DFT results

L12 La3In (Pm-3m), -2% biaxial strain in the (110) plane by DFT-PBE → density 6.907 g/cm³, mean distance to the nearest neighbour 3.518 Å, shortest distance from La to its first shell of neighbours 3.518 Å, longest distance from La to its first shell of neighbours 3.650 Å, strain normal to the (110) plane 1.655 %
Pb5C3Ge2 (P3m1) by DFT-PBE → density 8.419 g/cm³, mean distance to the nearest neighbour 2.491 Å, lattice constant a 3.762 Å, lattice constant c 19.59 Å, mean distance from the Pb site to its first shell of neighbours 2.851 Å
ZrHfSn2O6 (#123) by DFT-PBE → density 6.977 g/cm³, mean distance to the nearest neighbour 2.244 Å, lattice constant a 4.155 Å, lattice constant c 8.314 Å, mean distance from the Sn site to its 12 nearest neighbours 2.939 Å
AlRuCe2O6 (#87) by DFT-PBE → density 7.284 g/cm³, mean distance to the nearest neighbour 2.008 Å, lattice constant a 5.408 Å, lattice constant c 7.862 Å, mean distance from the Ce site to its 8 nearest neighbours 2.558 Å
AlCuPt (#74) by DFT-PBEsol → density 10.99 g/cm³, mean distance to the nearest neighbour 2.516 Å, lattice constant a 4.562 Å, lattice constant b 5.343 Å, lattice constant c 7.085 Å, mean distance from the Pt site to its 6 nearest neighbours 2.553 Å
BiPb2AlO6 (#225) by DFT-PBE → density 9.354 g/cm³, mean distance to the nearest neighbour 2.136 Å, lattice constant a 8.093 Å, mean distance from the Al site to its 6 nearest neighbours 1.932 Å
Ta3Re7 (P3m1) by DFT-PBEsol → density 19.71 g/cm³, mean distance to the nearest neighbour 2.711 Å, lattice constant a 2.774 Å, lattice constant c 23.35 Å, mean distance from the Ta site to its 12 nearest neighbours 2.871 Å
InHf2C MAX phase by DFT-PBE → density 11.26 g/cm³, mean distance to the nearest neighbour 2.495 Å, lattice constant a 3.327 Å, lattice constant c 14.89 Å, mean distance from the Hf site to its 3 nearest neighbours 2.274 Å; vs measured: density 11.57 g/cm³ (theoretical density from lattice parameters), a = 3.308 Å (powder, X-ray diffraction)
AlFeNSb (#156) by DFT-PBE → density 5.664 g/cm³, mean distance to the nearest neighbour 2.059 Å, lattice constant a 3.074 Å, lattice constant c 7.832 Å, mean distance from the Sb site to its 4 nearest neighbours 2.953 Å
Al2ZnO4 spinel (Fd-3m) by DFT-PBE → density 4.454 g/cm³, mean distance to the nearest neighbour 1.939 Å, lattice constant a 8.177 Å, mean distance from the Al site to its 6 nearest neighbours 1.933 Å; vs measured: density 4.55 g/cm³ (gahnite), a = 8.091 Å (normal spinel, powder X-ray diffraction)
Ti2PdMnO6 (#146) by DFT-PBEsol → density 5.504 g/cm³, mean distance to the nearest neighbour 1.930 Å, lattice constant a 5.094 Å, lattice constant c 14.22 Å, mean distance from the Pd site to its 6 nearest neighbours 2.206 Å
AgCuIn (P3m1) by DFT-PBEsol → density 9.310 g/cm³, mean distance to the nearest neighbour 2.688 Å, lattice constant a 2.999 Å, lattice constant c 6.555 Å, mean distance from the In site to its 12 nearest neighbours 2.926 Å
MgCsF3 (#221) by DFT-PBEsol → density 4.866 g/cm³, mean distance to the nearest neighbour 2.264 Å, lattice constant a 4.181 Å, mean distance from the Mg site to its 6 nearest neighbours 2.091 Å
NbV3O8 (C222) by DFT-PBEsol → density 4.582 g/cm³, mean distance to the nearest neighbour 1.922 Å, lattice constant a 5.357 Å, lattice constant b 9.435 Å, lattice constant c 5.359 Å, mean distance from the V site to its 6 nearest neighbours 1.937 Å
TiRuLa2O6 (#148) by DFT-PBE → density 6.969 g/cm³, mean distance to the nearest neighbour 2.072 Å, lattice constant a 5.710 Å, lattice constant c 13.24 Å, mean distance from the Ti site to its 6 nearest neighbours 1.973 Å
thortveitite (Sc2Si2O7) by DFT (r2SCAN) → density 3.368 g/cm³, mean distance to the nearest neighbour 1.710 Å, lattice constant a 6.524 Å, lattice constant b 8.520 Å, lattice constant c 4.694 Å, β of the conventional cell 102.7 °; vs measured: density 3.39 g/cm³, a = 6.503, b = 8.498, c = 4.682 Å (structure refinement, on the paper's own axes)
GaYN2 (#166) by DFT-PBEsol → density 6.565 g/cm³, mean distance to the nearest neighbour 2.248 Å, lattice constant a 3.277 Å, lattice constant c 15.23 Å, mean distance from the Y site to its 6 nearest neighbours 2.343 Å
Zr2VY (#156) by DFT-PBE → density 5.787 g/cm³, mean distance to the nearest neighbour 2.982 Å, lattice constant a 3.291 Å, lattice constant c 29.57 Å, mean distance from the V site to its 12 nearest neighbours 3.065 Å
InGa4ScN6 (P3m1) by DFT-PBEsol → density 5.787 g/cm³, mean distance to the nearest neighbour 1.971 Å, lattice constant a 3.287 Å, lattice constant c 16.02 Å, mean distance from the Sc site to its 4 nearest neighbours 2.048 Å
CuBiSeCl2 (Cmcm) by r²SCAN+D3(BJ) → density 6.197 g/cm³, mean distance to the nearest neighbour 2.612 Å, lattice constant a 4.102 Å, lattice constant b 12.71 Å, lattice constant c 8.683 Å, mean distance from the Se site to its 2 nearest neighbours 2.325 Å
HfZrGe2O8 (C2/m) by DFT (r2SCAN) → density 6.625 g/cm³, mean distance to the nearest neighbour 1.925 Å, lattice constant a 13.33 Å, lattice constant b 3.116 Å, lattice constant c 7.261 Å, β of the conventional cell 115.5 °
Zr4CN3 (#221), -1.2% biaxial strain in the (001) plane by DFT-PBEsol → density 7.378 g/cm³, mean distance to the nearest neighbour 2.263 Å, shortest distance from C to its first shell of neighbours 2.263 Å, longest distance from C to its first shell of neighbours 2.301 Å, strain normal to the (001) plane 0.446 %
CoSBr (#59) by rev-vdW-DF2 → density 4.851 g/cm³, mean distance to the nearest neighbour 2.287 Å, lattice constant a 3.389 Å, lattice constant b 4.395 Å, lattice constant c 7.854 Å, mean distance from the Co site to its 6 nearest neighbours 2.298 Å
VZr2MoN4 (#99) by DFT-PBE → density 7.277 g/cm³, mean distance to the nearest neighbour 2.125 Å, lattice constant a 3.150 Å, lattice constant c 8.863 Å, mean distance from the Mo site to its 6 nearest neighbours 2.216 Å